Computed values

* Au2InSnSb2 (R3m), +1.5% uniaxial strain along [0001]: PBE+D3(BJ) electronic density of states near the Fermi level (within about 0.2 eV) 0.454 states/eV per atom
* L12 Ir3Ta: DFT-PBE electronic density of states near the Fermi level (within about 0.2 eV) 0.379 states/eV per atom, mean Fermi speed 5.911 10⁵ m/s, G_VRH 203.5 GPa, modulus of elasticity (Hill average) 506.4 GPa, stiffness matrix element C11 522.0 GPa, stiffness matrix element C12 234.2 GPa
* CGeSn2 (P3m1), -1% [0001] uniaxial strain: DFT-PBE electronic density of states near the Fermi level (within about 0.2 eV) 0.206 states/eV per atom, mean Fermi speed 3.731 10⁵ m/s, E_strained − E_unstrained 0.969 meV per atom, σ (uniaxial, tension positive) -1.375 GPa
* AuFeOS (R3m), +2.4% equibiaxial strain in (0001): DFT (r2SCAN) (remark: doubtful: the average over energy may be far from the value at the Fermi level itself, and can even change the other way) electronic density of states near the Fermi level (within about 0.2 eV) 0.460 states/eV per atom, mean Fermi speed 3.097 10⁵ m/s, near-EF spin polarization -37.54 %
* CN3Nb2Ti2 (Pmmm), +1% [010] uniaxial strain: DFT-PBEsol electronic density of states near the Fermi level (within about 0.2 eV) 0.401 states/eV per atom, E_strained − E_unstrained 1.885 meV per atom, σ (uniaxial, tension positive) 6.216 GPa
* δ-TaN (Fm-3m): DFT (r2SCAN) electronic density of states near the Fermi level (within about 0.2 eV) 0.365 states/eV per atom, mean Fermi speed 10.48 10⁵ m/s, G_VRH 103.3 GPa, modulus of elasticity (Hill average) 282.2 GPa, stiffness matrix element C11 743.2 GPa, stiffness matrix element C12 157.1 GPa [measured: TaN (hcp): Young's modulus 575.6 GPa]
* OPb3Sn (Pm-3m): DFT-PBE (remark: doubtful) electronic density of states near the Fermi level (within about 0.2 eV) 0.220 states/eV per atom
* HfTaC2 (R-3m): DFT-PBE electronic density of states near the Fermi level (within about 0.2 eV) 0.227 states/eV per atom
* Heusler Co2SiV: WC electronic density of states near the Fermi level (within about 0.2 eV) 1.143 states/eV per atom, mean Fermi speed 1.815 10⁵ m/s, near-EF spin polarization 20.07 %, maximum site-projected spin moment 0.997 Bohr magnetons
* LiPb2C4 (Amm2): DFT-PBE electronic density of states near the Fermi level (within about 0.2 eV) 0.329 states/eV per atom
* tetragonal SRO (I4/mcm): rSCAN electronic density of states near the Fermi level (within about 0.2 eV) 0.274 states/eV per atom, near-EF spin polarization -79.05 %, maximum site-projected spin moment 1.472 Bohr magnetons [measured: SrRuO3 (Pnma): ordered moment 1.4 μB (for Ru, at a low temperature, by neutron diffraction, on a powder)]
* tetragonal RuTa, +2.4% [100] uniaxial strain: DFT-PBE electronic density of states near the Fermi level (within about 0.2 eV) 1.041 states/eV per atom, mean Fermi speed 4.541 10⁵ m/s, E_strained − E_unstrained 5.783 meV per atom, σ (uniaxial, tension positive) 4.847 GPa